crystal; symmetry; system; theory; volume per atom [Å³/atom]; experiment
GeSi₂; No. 164; -; Tersoff (force field); 20.8; -
TaPtSe4; C2/m; at 4 GPa; PBE+D3(BJ); 20.1; -
NbHfSn₂O₆; No. 123; -; MACE-MPA-0 (machine-learned potential); 14.0; -
rutile HfO2; P42/mnm; -; PET-OMat-S+D3(BJ) (machine-learned potential); 12.5; HfO2 (P21/c): volume = 11.53 Å³/atom (diffraction)
GeIn₂Sb₂Te₇; No. 156; -; LDA; 29.5; -
AlKTe₂; No. 140; -; PBEsol; 31.2; -
HfSi₂O₆; No. 21; -; PET-OMat-S (machine-learned potential); 17.2; -
Ta₂As₃P; No. 8; uniaxially strained by +1% along [001]; PBEsol; 17.3; -
AlSc₄N₅; No. 12; -; PET-OMat-S (machine-learned potential); 11.0; -
In₂SeS; No. 187; under biaxial strain of -1.6% in the (0001) plane; SevenNet-l3i5+D3(BJ) (machine-learned potential); 27.5; -
wurtzite zinc(II) selenide; No. 186; -; PBE+D3(BJ); 22.9; volume = 22.39 Å³/atom (diffraction)
Pt; Fm-3m; -; PBE; 15.7; volume = 15.08 Å³/atom (diffraction)